{"formula": "hafnium cobalt nickel germanide HfCo5NiGe6", "sg": "Cmm2", "case": "external pressure of 5 GPa", "xc": "DFT (PBEsol)", "cell volume per atom [Å^3/atom]": 12.4}
{"formula": "MgZnO2", "sg": "P-4m2", "xc": "DFT (PBEsol)", "theoretical energy band gap [eV]": 1.89, "experiment": "Mg0.5Zn0.5O (alloy): band gap = 4.5 eV (film)"}
{"formula": "SbTaP2I2", "sg": "P-6m2", "case": "lattice parameters set to SbTaAs2I2 values", "xc": "r²SCAN+rVV10", "theoretical energy band gap [eV]": 0.00}
{"formula": "ordered As2Se1.5S1.5", "case": "nanosheet", "xc": "DFT (PBEsol)", "unit-cell edge length a [Å]": 4.141, "b [Å]": 11.70, "average nearest-neighbor distance [Å]": 2.317, "vertical distance between the top and bottom atoms [Å]": 2.816, "minimum first-shell coordination distance d_min of Se [Å]": 2.390, "d_max from Se to its first coordination shell [Å]": 2.461}
{"formula": "silver iodide AgI", "sg": "Cmcm", "xc": "DFT (PBEsol)", "cell volume per atom [Å^3/atom]": 26.5, "experiment": "AgI (P6mm): volume = 34.45 Å³/atom (diffraction)"}
{"formula": "t-ZrO2", "xc": "PBEsol+SOC", "minimum optical phonon frequency ω_min at the Γ point (imaginary modes negative) [cm⁻¹]": 114.9}
{"formula": "strontium titanium niobium oxide Sr2TiNbO6", "sg": "P4/mmm", "case": "+2.4% strain applied along the [110] axis", "xc": "DFT (r2SCAN)", "unit-cell edge length a [Å]": 4.013, "lattice constant c [Å]": 7.923, "crystallographic density Dx [g/cm3]": 5.366, "average nearest-neighbor distance [Å]": 2.140, "minimum first-shell coordination distance d_min of Sr [Å]": 2.738, "d_max from Sr to its first coordination shell [Å]": 2.903}
{"formula": "AlBN2", "sg": "P-6m2", "xc": "DFT (r2SCAN)", "theoretical energy band gap [eV]": 3.59}
{"formula": "manganese boride MnB4", "sg": "Immm", "case": "ISPIN = 1", "xc": "DFT (PBEsol)", "theoretical energy band gap [eV]": 0.00}
{"formula": "ordered Hf0.8Zr0.2N", "sg": "Immm", "case": "(001) in-plane biaxial strain of +1%", "xc": "DFT (PBEsol)", "cell volume per atom [Å^3/atom]": 11.6}
{"formula": "ordered In0.5Al0.5N", "sg": "P3m1", "case": "under uniaxial strain of +2.25% in the [1-100] direction, other dimensions fixed", "xc": "GW (G0W0@PBE)", "theoretical direct band gap [eV]": 1.703, "experiment": "In0.5Al0.5N (alloy, wurtzite, P63mc): optical gap = 2.56 eV (film, sputtered on sapphire, degenerate n-type 10^20-10^21 cm-3, Burstein-Moss shifted)"}
{"formula": "aluminum arsenide AlAs", "xc": "DFT (PBEsol)", "cell volume per atom [Å^3/atom]": 22.9, "experiment": "volume = 22.67 Å³/atom (diffraction)"}